With r²SCAN, we obtain for antiperovskite AlCLu<sub>3</sub> a net magnetic moment of 0.00 μB/atom.
Calculations on InNaO<sub>6</sub>Si<sub>2</sub> pyroxene with r2SCAN+rVV10 yield a shear modulus of 57 GPa and a Young's modulus of 147 GPa.
With Boltzmann equation in the hybrid HSE06, we obtain for InMg<sub>2</sub>N<sub>4</sub>P (space group No. 31) (temperature: 300) a mean lattice thermal conductivity at 300 K by the Boltzmann equation in HSE06 of 31.03 W/(m K), a lattice thermal conductivity in its worst direction at 300 K by the Boltzmann equation in HSE06 of 25.86 W/(m K), a ratio of the best direction's lattice thermal conductivity to the worst's at 300 K by the Boltzmann equation in HSE06 of 1.34, a mean width of the phonons, as a share of their frequency, at 300 K by the Boltzmann equation in HSE06 of 0.57 % and a share of the lattice thermal conductivity that is tunnelling between modes at 300 K by the Boltzmann equation in HSE06 of 0.57 %.
With r²SCAN, we obtain for NTaZr (space group No. 129) a formation energy of -1.28 eV/atom.
With strained cells' levels (r2SCAN, without spin-orbit coupling), we obtain for hexagonal gallium(II) telluride an electrons' deformation potential of 2.8 eV.
Calculations on Ca<sub>3</sub>Ga<sub>2</sub>N<sub>4</sub> (space group No. 142) with HSE yield a volume of 13.8 Å³/atom.
Calculations on Se<sub>2</sub>Te (space group No. 5) with r2SCAN with independent particles and HSE06's gap yield a spread of the onset of absorption between polarisations of 0.33 eV, an electronic permittivity by independent particles of 24.88, a limiting solar efficiency of a film 500 nm thick of 24.0 % and an absorption coefficient at 589 nm of 78.45 per μm.
With derived from AMSET without the carriers' screening of phonons (r2SCAN's bands fitted to HSE06's, with spin-orbit coupling), and from the phonons' Boltzmann equation (r2SCAN), we obtain for GaInO<sub>5</sub>Zn<sub>2</sub> (space group No. 194) a peak figure of merit with electrons at 600 K for the lattice scaled from 300 K of 0.013.
Calculations on CaReN3 (space group C2/c) with r²SCAN yield a net magnetic moment of 0.00 μB/atom.
Calculations on GeSe<sub>3</sub>Tl<sub>2</sub> (space group No. 2) with r²SCAN yield a formation energy of -0.45 eV/atom.
With r2SCAN+rVV10, we obtain for a MgPd<sub>2</sub>Pt<sub>5</sub>(114) slab (space group No. 139) a work function of 5.22 eV.
Calculations on CrF<sub>3</sub> (chromium trifluoride) (space group No. 167) with PBE0 yield a net magnetic moment of 0.00 μB/atom.
With r²SCAN, we obtain for C<sub>4</sub>TaTi<sub>4</sub> (space group No. 87) a spread of the superconducting gap over the Fermi surface in r2SCAN of 61 %, a coherence length without defects in r2SCAN of 232 nm, a London penetration depth without defects in r2SCAN of 64 nm, a product of λ and the phonons' mean square energy in r2SCAN of 1126 meV² and a logarithmic mean energy of the phonons that couple in r2SCAN of 32.3 meV.
Calculations on LiMgIn (space group P63/mmc) with r²SCAN yield a volume of 20.3 Å³/atom.
With PBEsol, with HSE06's band energies, we obtain for orthorhombic beryllium silicon nitride a momentum relaxation time of holes of 67 fs, a size of the Seebeck coefficient with 10¹⁸ holes per cm³, by that model of 570 μV/K, a holes' density-of-states mass on HSE06's bands of 2.24 mₑ and a weighted hole mobility, the mobility times the density-of-states mass to the power 3/2 of 250 cm²/(V s).
With r2SCAN+rVV10, we obtain for an A-neodymia(01-11) slab (remark: 4f levels left out) an ionization energy of 5.37 eV.
With r²SCAN, we obtain for the (0001) surface of Zr5Sn3B (space group P63/mcm) a surface energy of 1.65 J/m2.
Calculations on N<sub>2</sub>O<sub>11</sub>Sr<sub>2</sub>Ti<sub>6</sub> (space group No. 8) with r2SCANh, of the electrons alone, at long wavelengths yield a birefringence of 0.326 and a refractive index of 2.305.
With r²SCAN, we obtain for CoGaMn (space group No. 156) a mean linear thermal expansion at 300 K in the full quasi-harmonic approximation by r2SCAN of 15.8 10⁻⁶/K and a share of the positive part of the expansion at 300 K that modes with a negative Grüneisen parameter cancel, by r2SCAN of 0.00 %.
With r2SCAN+U, with HSE06's ε∞, we obtain for CrP<sub>3</sub>O<sub>9</sub> (chromium metaphosphate) (space group No. 9) a largest coupling of a longitudinal thickness vibration of 0.1 %, a largest longitudinal piezoelectric voltage coefficient of 19.3 mV m/N, a largest harvesting figure e31,f²/ε of 0.2 GPa and a largest coupling of a shear thickness vibration of 0.2 %.
With r²SCAN, we obtain for tetragonal strontium hafnate (space group No. 140) an electronic permittivity by r2SCAN of 4.08.
Calculations on SbTaZr (space group No. 139) with r²SCAN yield a width of the hyperbolic range of photon energy of 0.00 eV, a chroma C* of 4, a lightness L* of 78, a redness a* of 1, a yellowness b* of 4 and a least plasma energy over polarisations of 2.51 eV.
In experiments on AlCTi3 (Pm-3m), the shear modulus is 83.4 GPa (powder) and the Young's modulus is 208.9 GPa (powder). Calculations on perovskite AlCTi<sub>3</sub> with r²SCAN yield a shear modulus of 109 GPa and a Young's modulus of 266 GPa.
With r²SCAN, we obtain for Cu<sub>2</sub>SSnTe<sub>2</sub> (space group No. 44) a volume of 25.6 Å³/atom.
Calculations on a HfNa<sub>2</sub>Te<sub>3</sub>(021) slab (space group No. 12) with r²SCAN yield a surface energy of 0.32 J/m2.
With r²SCAN, we obtain for Li3AgGa (space group P21/m) a volume of 15.7 Å³/atom.
With r²SCAN, we obtain for an Al<sub>4</sub>Co<sub>2</sub>Mn(01-15) slab (space group No. 166) a surface energy of 2.01 J/m2.
Calculations on ClO<sub>8</sub>Pb<sub>2</sub>Se<sub>2</sub>V (space group No. 4) with r2SCAN+rVV10 with the gap of HSE06, with independent particles yield a film's extinction coefficient k at 248 nm of 0.46 and a film's refractive index n at 248 nm of 2.42.
Calculations on FeGeMn<sub>4</sub> (space group No. 65) with r²SCAN yield a shear modulus of 59 GPa and a Young's modulus of 148 GPa.
Calculations on FeHoC₂ (space group Amm2) with GGA-PBEsol (remark: 4f moments left out) yield a net magnetic moment of 0.21 μB/atom.
With r²SCAN, we obtain for CdMgSe<sub>4</sub>Zn<sub>2</sub> (space group No. 121) an electronic permittivity behind the polarons of 5.78 and a static permittivity behind the polarons of 8.9.
Calculations on Pr<sub>3</sub>SbTe<sub>2</sub> (space group No. 71) with r2SCAN+rVV10 yield a contrast of the reflectance between polarisations at 633 nm of 1 points and a redness a* less yellowness b* of 2.2.